Computed values

r²SCAN gives V4CrRu (Cmmm, #65) a V/N of 12.8 Å3/atom.

r²SCAN gives monoclinic YO(OH) a V/N of 11.0 Å3/atom.

r2SCAN+rVV10 predicts that Ga2S3 (R-3m, #166) has a V/N of 18.9 Å3/atom. Experiment gives Ga2S3 (Cc) a volume of 21.34 Å³/atom (294 K, diffraction).

HSE06 predicts that Pb5Bi2Te8 (P-3m1, #164) has a V/N of 35.1 Å3/atom.

r²SCAN predicts that MgFeIr (Cmcm, #63) has a V/N of 15.1 Å3/atom.

r2SCAN+rVV10 gives Hg3Zn2TeSe4 (Imm2, #44) a V/N of 27.1 Å3/atom.

r²SCAN gives Y2Ni2Al (Immm, #71) a V/N of 18.7 Å3/atom.

r2SCAN+rVV10 gives RbBi4Se7 (C2/m, #12) a V/N of 32.5 Å3/atom.

r²SCAN gives TiTa3Co2 (Fmm2, #42) a V/N of 15.1 Å3/atom.

r²SCAN predicts that ZrTiN2 (P4/mmm) has a V/N of 10.9 Å3/atom.

r2SCAN+rVV10 predicts that Ti6ON5 (C2/m) has a V/N of 9.5 Å3/atom.

r²SCAN predicts that LaPd2Au (Pmma, #51) has a V/N of 20.6 Å3/atom.

r²SCAN gives TiAg15 (Pmmm, #47) a V/N of 17.3 Å3/atom.

r2SCAN+rVV10 gives Hg2CdTe2S (Cmc21, #36) a V/N of 31.3 Å3/atom.

r²SCAN gives UPtGa5 (P4/mmm) a V/N of 18.4 Å3/atom.

r²SCAN gives Ga3O3N (Ima2) a V/N of 10.3 Å3/atom.

r2SCAN+rVV10 gives Na24Er7YBr48 (P-1, #2) a V/N of 28.4 Å3/atom.

r2SCAN+rVV10 predicts that Cd4SiSe6 (Cc, #9) has a V/N of 26.0 Å3/atom. As measured, it has a volume of 25.83 Å³/atom (diffraction).

r2SCAN+rVV10 gives YRhO3 (Pnma, #62) a V/N of 11.3 Å3/atom.

r2SCAN+rVV10 gives Pt6Si5 (P21/m, #11) a V/N of 15.2 Å3/atom.

r²SCAN predicts that Hf2ZrN4 (Fd-3m) has a V/N of 13.3 Å3/atom.

r2SCANh gives Sr16CrGe15O48 (Fm-3m, #225) a V/N of 10.9 Å3/atom.

r2SCAN+rVV10 predicts that Ti3InN (Pm-3m, #221) has a V/N of 14.6 Å3/atom.

r²SCAN gives Sr2Zn2In (C2/c, #15) a V/N of 27.6 Å3/atom.